Task: estimate the HSEsol result for Cu2 Ni5 (Immm).
Answer: calculated Eg 0.00 eV

Experiment gives Cu2 Ge1 Se4 Zn1 (phase not stated) a band gap of 1.57 eV (300 K, direct, average or recommended value).
Task: estimate the sX-LDA result for Cu2 Ge1 Se4 Zn1 (Aem2).
Answer: calculated Eg 0.88 eV

Q: What does HSE give for Au4 Mg3 Nb1 (P4/mmm)?
A: The calculated Eg is 0.00 eV.

Q: What does B1WC give for Li2MgSiS4 (I-4) (-1% biaxial strain in the (001) plane)?
A: The calculated Eg is 4.51 eV.

Q: What does GW (G0W0@HSE06) give for Mg4 S1 Se2 Te1 (Fmm2)?
A: The calculated Eg is 4.07 eV.

Task: estimate the PBEsol+D3(BJ) result for Al1 As4 In4 P1 (Imm2) (remark: doubtful: the gap is so narrow that the bands may be crossed or inverted).
Answer: calculated Eg 0.05 eV

Q: What does GW (G0W0@r2SCAN) give for O6 Sr2 Ti1 Zr1 (P4/mmm) (in the unit cell of Ca2ZrTiO6)?
A: The calculated Eg is 3.73 eV.

Q: What does r2SCAN0 give for BaLa2O4 (Cmcm) (-0.75% uniaxial strain along [100])?
A: The calculated Eg is 5.03 eV.

Q: What does TASK give for Cl1 H3 Sn1 (Cmc21)?
A: The calculated Eg is 6.31 eV.

Q: What does WC give for C1 Fe2 La1 Si2 Y1 (Cm) (uniaxially strained by +1.2% along [010])?
A: The calculated Eg is 0.00 eV.

Task: estimate the GGA-PBEsol result for Ag8 Ti5 V1 (Cmmm) (biaxially strained by +1.2% in the (001) plane) (remark: not the ground state).
Answer: calculated Eg 0.00 eV

Q: What does HSE12 give for S5 Se1 V2 Zr1 (Cm)?
A: The calculated Eg is 0.00 eV.

Q: What does HSE give for Ag1 As1 S4 Sr1 (I-4) (in the unit cell of BaAgAsS4)?
A: The calculated Eg is 3.01 eV.

Task: estimate the mBEEF result for Ag1 Sc1 Se2 (P-3m1) ((10-10) biaxial strain, ε∥ = +2.25%, ε⊥ = 0).
Answer: calculated Eg 1.33 eV

When unstrained Ag1 Al1 Se2 (I-42d) is measured, the band gap is 2.55 eV.
Q: What does GGA-PBEsol give for Ag1 Al1 Se2 (P-4m2) ((001) biaxial strain, ε∥ = +3%, ε⊥ = 0)?
A: The calculated Eg is 0.45 eV.

Q: What does vdW-DF2 give for Li3GaH6 (C2/m)?
A: The calculated Eg is 1.25 eV.